Computed values

formula	symmetry	system	functional	remark	result	expt.
Cu2 Ge4 V1 Zr1	P4mm, No. 99	-	PBEsol	-	volume per atom 14.9 Å³/atom	-
Cd3 S4 Se1 Zn2	R3m, No. 160	uniaxial strain ε = -1% along [11-20]	HSE06	-	calculated minimum direct band gap 1.690 eV; E(ε) − E(0) 0.455 meV/atom; uniaxial normal stress (compression negative) -0.614 GPa	-
F6 K2 Zr1	P-31m, No. 162	-	r²SCAN+D3(BJ)-ATM	-	E_f -3.67 eV per atom	-
Ge1 O12 Se4 Si1	P-1, No. 2	-	LDA	doubtful: it includes the strain energy of another functional's geometry	E_f -1.49 eV per atom	-
Ag2 Cd1 Se2 Si1 Te2	C2, No. 5	-	PBEsol	-	average electron effective mass 0.06 m_0	-
MgCd2ZnS4	P-42m	-	PBEsol	-	average electron effective mass 0.17 m_0	-
Al1 B4 N5	R3m, No. 160	(0001) biaxial strain, ε = -0.5%	HSE06	-	calculated minimum direct band gap 5.456 eV	-
Al3 Hf1 Ir4	P4/mmm, No. 123	-	PET-OMat-S (machine-learned potential)	without LO-TO splitting	highest-frequency Γ mode without LO–TO splitting 372 cm⁻¹	-
Au3 Cl3 Cs3 K2 Rb1	Cm, No. 8	-	PBEsol	doubtful	directionally averaged hole effective mass (harmonic mean) 3.409 m_0	-
Ni1 Pt1 Ru2	Pmmm, No. 47	-	SG4	without LO-TO splitting	highest-frequency Γ mode without LO–TO splitting 240 cm⁻¹	-
Ga2 Se2 Te1	I41md, No. 109	-	r²SCANh	-	calculated electronic band gap 2.69 eV	-
AgCuAl2Te4	I-42m	-	r²SCAN	-	a-axis lattice constant 6.092 Å; length of lattice vector c 12.47 Å; mass per unit volume 5.279 g/cm3; mean distance to the closest neighbouring atom 2.618 Å	-
Al4 C1 O4	Cmc21, No. 36	-	r²SCAN+D4	doubtful: it includes the strain energy of another functional's geometry	E_f -2.54 eV per atom	formation enthalpy = -2303 kJ/mol (powder, 298.15 K, vapour pressure measurements)
Al1 In3 P4	Pm, No. 6	-	rMS-RPBEl	-	volume per atom 24.8 Å³/atom	-
Cs1 Ga1 H6 Li1 Rb1	P3m1, No. 156	-	PBEsol	-	lowest ω_opt(Γ) (< 0 if imaginary) 56.72 cm⁻¹; mean clamped-ion dielectric constant 3.840; polarization-averaged long-wavelength refractive index 1.960	-
Br2 Cd1 Cl4 Rb1 Sb1	C2, No. 5	-	PET-OMat-S+D3(BJ) (machine-learned potential)	-	volume per atom 33.4 Å³/atom	-
Ta1 W5	Cmmm, No. 65	-	HISS	-	θ_D from elastic constants 382.7 K	-
Al5 As1 Sb4	R3m, No. 160	uniaxial strain ε = +2% along [1-100]	LDA	-	volume per atom 27.8 Å³/atom	-
AgIn2Sn	P4mm	-	HSE06	-	elastic stiffness c33 59.28 GPa; elastic stiffness c44 13.12 GPa; polycrystalline Poisson's ratio ν (Hill average) 0.416; polycrystalline P-wave velocity 2.733 km s⁻¹; polycrystalline transverse sound velocity 1.036 km s⁻¹; θ_D from elastic constants 121.0 K	-
Ca1 Ga2 Ni1 Pt1	I-4m2, No. 119	-	r²SCAN	-	volume per atom 17.5 Å³/atom	-
Ag1 Mo6 Pt1	Pm-3, No. 200	-	PET-OMAD-S (machine-learned potential)	-	polycrystalline P-wave velocity 5.611 km s⁻¹; polycrystalline transverse sound velocity 2.762 km s⁻¹; θ_D from elastic constants 371.8 K	-
tetragonal BaO2	I4/mmm, No. 139	uniaxial strain ε = +1.5% along [110]	CHGNet 0.3.0 (machine-learned potential)	-	E(ε) − E(0) 1.129 meV/atom; uniaxial normal stress (compression negative) 1.334 GPa	-
La3Pt6CuAu2	C2/m	-	PBEsol	-	bulk modulus B_0 146 GPa	-
As2 Cd1 Mg1 P2 Sn2	P1, No. 1	ε = +3% along [100], all other strain components zero	HSE06	-	lowest ω_opt(Γ) (< 0 if imaginary) 65.19 cm⁻¹	-